CoTi in Pm-3m was studied in LDA (VWN), where its average DOS within approximately ±0.2 eV of the Fermi level equals 1.350 states/eV per atom, its mean Fermi speed equals 3.284 10⁵ m/s and its maximum site-projected spin moment equals 0.000 μ_B.
Within DFT (LDA), NbW2Mo4 in C2/m is found to have an average DOS within approximately ±0.2 eV of the Fermi level of 0.499 states/eV per atom.
Ca2Pd3AgIn4 in P-4m2 was studied in DFT-r2SCAN (remark: doubtful), where its average DOS within approximately ±0.2 eV of the Fermi level equals 0.456 states/eV per atom.
Ge$_{4}$Pd$_{3}$Zr in Pm was studied in vdW-DF2, where its average DOS within approximately ±0.2 eV of the Fermi level equals 0.558 states/eV per atom.
Within DFT-PBEsol, Au$_{6}$ScZn in P4/mmm (lattice parameters set to TiAu$_{6}$Zn values) is found to have an average DOS within approximately ±0.2 eV of the Fermi level of 0.542 states/eV per atom.
Pd4CuIn5 in P3m1 (-1% biaxial strain in the (0001) plane) was studied in DFT (LDA), where its average DOS within approximately ±0.2 eV of the Fermi level equals 0.440 states/eV per atom.
Within DFT-PBEsol, CaLaZn in I4mm (+1.6% strain along the [100] axis, no transverse cell relaxation) is found to have an average DOS within approximately ±0.2 eV of the Fermi level of 0.845 states/eV per atom, a mean Fermi speed of 2.807 10⁵ m/s, a strain-induced change in total energy of 1.265 meV per atom and a uniaxial stress (tension positive) of 0.911 GPa.
Within mBEEF, cubic Laves phase YCo2 in Fd-3m (+0.8% biaxial strain in the (111) plane) is found to have an average DOS within approximately ±0.2 eV of the Fermi level of 0.741 states/eV per atom, a spin polarization near the Fermi level of -51.28 % and a maximum site-projected spin moment of 1.257 μ_B.
Mn$_{3}$Sn in P6$_{3}$/mmc (applied [0001]–[1-100] shear of +2.4%) was studied in DFT-r2SCAN, where its average DOS within approximately ±0.2 eV of the Fermi level equals 0.794 states/eV per atom, its spin polarization near the Fermi level equals -53.54 % and its maximum site-projected spin moment equals 3.826 μ_B. In experiments on unstrained Mn3Sn (P63/mmc), the ordered moment is 3 μB (for Mn, by neutron diffraction).
Within DFT-r2SCAN, Hf$_{2}$N$_{2}$Zr in R3m (under 5 GPa pressure) is found to have an average DOS within approximately ±0.2 eV of the Fermi level of 0.300 states/eV per atom.
Within DFT (LDA), Li$_{3}$Pt$_{2}$ in I4/mmm is found to have an average DOS within approximately ±0.2 eV of the Fermi level of 0.399 states/eV per atom.
Co$_{7}$Fe in Fm-3m (ε$_{biax}$ = +2% in the (001) plane) was studied in DFT-PBEsol, where its average DOS within approximately ±0.2 eV of the Fermi level equals 1.085 states/eV per atom, its spin polarization near the Fermi level equals -69.55 %, its maximum site-projected spin moment equals 2.501 μ_B, its magneto-crystalline anisotropy energy per atom (positive values indicate an easy axis) equals 0.008 meV per atom, its K$_{MCA}$ (> 0 for an easy axis) equals 0.127 MJ/m³ and its M$_{orb}$ for the most magnetic atomic species equals 0.053 μ_B.
Within DFT-PBEsol, HfMnSb$_{2}$ in P-3m1 is found to have an average DOS within approximately ±0.2 eV of the Fermi level of 0.679 states/eV per atom, a mean Fermi speed of 3.708 10⁵ m/s, a spin polarization near the Fermi level of -4.14 %, a G$_{Hill}$ of 46.92 GPa, an E$_{Hill}$ of 116.3 GPa and an elastic stiffness constant C$_{11}$ of 106.0 GPa.
Al$_{2}$CoFeMn$_{2}$Ni$_{2}$ in P-4m2 was studied in DFT-r2SCAN (remark: doubtful: the cells may be in different spin or electronic states, so their differences needn't come from the stated change), where its average DOS within approximately ±0.2 eV of the Fermi level equals 0.409 states/eV per atom, its spin polarization near the Fermi level equals 92.28 % and its maximum site-projected spin moment equals 3.263 μ_B.
B$_{4}$Ta$_{3}$ in Immm was studied in DFT (LDA), where its average DOS within approximately ±0.2 eV of the Fermi level equals 0.268 states/eV per atom.
Within WC, Hf3Mn2Pd in P4/mmm (remark: doubtful: the average over energy may be far from the value at the Fermi level itself, and can even change the other way) is found to have an average DOS within approximately ±0.2 eV of the Fermi level of 0.554 states/eV per atom.
AgMnZr$_{2}$ in P4/mmm (under 7.5 GPa pressure) was studied in AM05, where its average DOS within approximately ±0.2 eV of the Fermi level equals 0.902 states/eV per atom and its mean Fermi speed equals 3.642 10⁵ m/s.
MgZrPt4Ga2 in Amm2 (+3% biaxial strain in the (001) plane) was studied in DFT-r2SCAN, where its average DOS within approximately ±0.2 eV of the Fermi level equals 0.350 states/eV per atom, its strain-induced change in total energy equals 18.37 meV per atom and its mean biaxial stress (tension positive) equals 5.904 GPa.
C$_{3}$V$_{2}$Zr$_{2}$ in R3m (lattice parameters set to Ta$_{2}$V$_{2}$C$_{3}$ values) was studied in DFT-PBEsol, where its average DOS within approximately ±0.2 eV of the Fermi level equals 0.470 states/eV per atom.
CuSn$_{2}$V in P4/mmm was studied in LDA (VWN) (remark: not the ground state; doubtful), where its average DOS within approximately ±0.2 eV of the Fermi level equals 0.887 states/eV per atom and its mean Fermi speed equals 3.790 10⁵ m/s.
Within SOGGA11, CoNbNi$_{2}$Si$_{5}$ in Imm2 is found to have an average DOS within approximately ±0.2 eV of the Fermi level of 0.369 states/eV per atom.
Within DFT-PBEsol, L12 TiCo3 in Pm-3m (+0.75% uniaxial strain along [111]) (remark: doubtful) is found to have an average DOS within approximately ±0.2 eV of the Fermi level of 1.313 states/eV per atom and a spin polarization near the Fermi level of -44.93 %.
Within DFT-PBEsol, FeHgPt$_{6}$ in P4/mmm (lattice parameters set to FePt$_{6}$Zn values) is found to have an average DOS within approximately ±0.2 eV of the Fermi level of 0.778 states/eV per atom, a spin polarization near the Fermi level of -5.78 %, a maximum site-projected spin moment of 3.097 μ_B and a M$_{orb}$ for the most magnetic atomic species of 0.035 μ_B.
AgAl6Sn in P4/mmm (on the lattice of AgGa6Sn) was studied in DFT (LDA) (remark: doubtful), where its average DOS within approximately ±0.2 eV of the Fermi level equals 0.435 states/eV per atom.